Computed values

- KHg<sub>2</sub> (Imma), (110)-oriented surface, 4.3 Å film: DFT (LDA) (remark: doubtful: it includes the strain energy of another functional's geometry) surface energy 0.44 J m-2
- TaAl (R-3m), (11-20)-oriented surface, 8.8 Å film: DFT-r2SCAN density of states within about 0.2 eV of the Fermi energy 0.637 states/eV per atom
- HfSeTe (P3m1), sheet, 3 layers: DFT (LDA) density of states within about 0.2 eV of the Fermi energy 0.236 states/eV per atom
- ordered In<sub>0.5</sub>Ga<sub>0.5</sub>Se (P3m1), neutral gallium antisite on the indium site (site 3 of 3), 36-atom cell, from the pure elements: r2SCAN+D3(BJ) E<sub>form</sub> -0.12 eV
- CsTlSnCl<sub>6</sub> (F-43m): DFT (LDA) electron band mass 0.34 m_e
- ScGaS3 (P3m1): DFT-HSE06 calculated bandgap 2.33 eV
- SnSiGe (Cm): DFT-r2SCAN ΔE<sub>f</sub> 0.08 eV/atom
- RbAu3Se2 (P-3m1), Sb substituting for Se, 8.33% Sb: DFT-PBEsol cell length a 5.978 angstrom, average distance from the dopant site to its 3 nearest neighbors 2.618 angstrom, ΔV<sub>atom</sub>/V<sub>atom</sub> 0.074 %
- wurtzite InP, (11-20)-oriented surface, 4.2 Å film: HSE06@PBE conduction band minimum below the vacuum level 3.32 eV [observed: InP (cubic, F-43m): electron affinity 4.4 eV]
- rhombohedral BiI<sub>3</sub> (R-3): DFT (LDA) cell volume per atom 40.4 Å3/atom [observed: volume 42.23 Å³/atom (diffraction)]
- AuAlTe<sub>2</sub> (R3m), (11-20)-oriented surface, 8.9 Å film: vdW-DF-cx ionization potential 5.16 eV
- TaReS<sub>2</sub>Te<sub>2</sub> (Imm2): DFT-PBEsol ΔE<sub>f</sub> -0.58 eV/atom
- Bi<sub>3</sub>AsSb<sub>4</sub>Se<sub>6</sub>Te<sub>6</sub> (Pm): r2SCAN+rVV10 electron band mass 0.23 m_e
- rhombohedral Sb<sub>2</sub>Te<sub>3</sub>, iodine dopant on a tellurium site (3-fold site), 1 in 21: revTPSS calculated widest DOS gap near the Fermi level E<sub>F</sub> 0.257 eV, calculated energy gap between occupied and unoccupied states 0.000 eV [observed: undoped Sb2Te3 (rhombohedral, R-3m): band gap 0.3 eV]
- NbWMoSi<sub>6</sub> (Fmm2), (100)-oriented surface, 6.8 Å film: DFT-PBEsol density of states within about 0.2 eV of the Fermi energy 0.782 states/eV per atom
- CoCu (P2/m): DFT-r2SCAN density of states within about 0.2 eV of the Fermi energy 0.538 states/eV per atom, spin polarization near the Fermi level -49.64 %, maximum atom-resolved spin moment 1.915 μ_B